Simulation summary

Q: What does DFT-HSE06 give for strontium tellurite in P2_1/m, No. 11?
A: The computed band gap is 3.1 eV.

Task: estimate the r²SCAN+rVV10 result for La2MgSnO6 in P2_1/c, No. 14.
Answer: bulk modulus 152 GPa

Q: What does DFT-r2SCAN give for Ti2Mo2Tc2Al in R-3m, No. 166?
A: The formation energy is -0.4 eV per atom.

Task: estimate the DFT-PBEsol result for the (1 0 1) surface plane of ScTi2Ru4Bi in I4/mmm, No. 139.
Answer: surface energy 1.9 J/m²

Q: What does an optimally tuned hybrid (PBE-based) give for thortveitite-type indium digermanate in C2/m, No. 12?
A: The tuned share of exact exchange at short range is 31.5 % and the spread of the Wannier function that it's tuned on is 0.88 Å².

Task: estimate the DFT-r2SCAN result for CoPt in P63/mmc.
Answer: largest atomic moment 2.25 μB, magnetisation 1.07 T, size of the spin polarisation at Fermi level 54 % and lead of parallel spins over the best other order 12 meV per magnetic atom
When CoPt (L1_0, P4/mmm) is measured, the saturation magnetisation is 1.01 T (298 K). When CoPt (P4/mmm) is measured, the ordered moment is 1.7 μB (for Co, on a powder).

Task: estimate the r²SCAN+D4 result for CdGe15F32 in P1, No. 1.
Answer: formation energy -2.2 eV per atom

Q: What does DFT-r2SCAN give for TiMo2In2C2 in P3m1, No. 156?
A: The density is 7.90 g/cm³, the energy above competing phases is 159 meV/atom, the cohesive energy is 5.36 eV/atom and the states at Fermi level is 0.44 per eV per atom.

Q: What does DFT-PBEsol give for Pt6ZnGa5 in P-62m?
A: The shear modulus is 40 GPa and the Young's modulus is 110 GPa.

Task: estimate the DFT-HSE06 result for PdHf4Zr3O16 in P1.
Answer: computed band gap with spin-orbit coupling 3.23 eV

Q: What does DFT-r2SCAN give for Ca15Ge8SiO32 in P1, No. 1?
A: The shear modulus is 45 GPa and the Young's modulus is 116 GPa.

Q: What does r²SCAN+rVV10 give for HgInP2 in I-42m, No. 121?
A: The density is 6.02 g/cm³, the cohesive energy is 2.43 eV/atom and the states at Fermi level is 0.381 per eV per atom.

Task: estimate the HSEsol result for BeGaAlGeN4 in I-4, No. 82.
Answer: computed band gap 4.5 eV

Task: estimate the r²SCAN+U, at the ground state's structure result for Ca3Al2Si3O12 in Ia-3d.
Answer: estimated depth of Ce³⁺'s 5d level below the conduction band 1.62 eV

Q: What does DFT-r2SCAN give for Lu6YO9(OH)3 in P-6, No. 174?
A: The volume is 12 Å³ per atom.

Task: estimate the r²SCAN+rVV10 result for Li4BeAl6SiO8N4 in Pmn2_1, No. 31.
Answer: density 2.94 g/cm³, energy above competing phases 38 meV/atom and cohesive energy 5.81 eV/atom